PbSiGe2 in P-4m2, +0.5% biaxial strain in the (001) plane | PBEsol | volume per atom: 26.0 A^3/atom
AuNiSeTe in R3m, at 12 GPa | PW91 | volume per atom: 18.0 A^3/atom
shandite Co3S2Sn2, NSP calculation | PBE | energy relative to the ferromagnetically initialized state: 17.19 meV per Co atom
MoPtTe4 in P-3m1 | PBEsol | density: 8.989 g cm⁻³ | mean NN distance: 2.705 Å | a-axis lattice constant: 3.854 Å | unit-cell edge length c: 11.51 Å | average distance from the Mo site to its 6 nearest neighbors: 2.758 Å
HgIn4MgS8 in F-43m, (110) biaxial strain, ε = +3% | r2SCAN | calculated electronic band gap: 0.99 eV
GeSi4Sn in Imm2 | GFN1-xTB (tight binding) | lowest optical phonon frequency at Γ (imaginary shown as negative): 52.39 cm⁻¹
GeHfO4 in P321 | rev-vdW-DF2 | calculated lowest direct band-gap energy E_dir: 3.843 eV
aluminum nitride in Fm-3m | PET-MAD-S 1.6 (machine-learned potential) (remark: without LO-TO splitting) | ω_max(Γ): 446 cm⁻¹ [experimental value: AlN (F-43m): highest zone-centre phonon 646 cm⁻¹ (film, infrared spectroscopic ellipsometry)]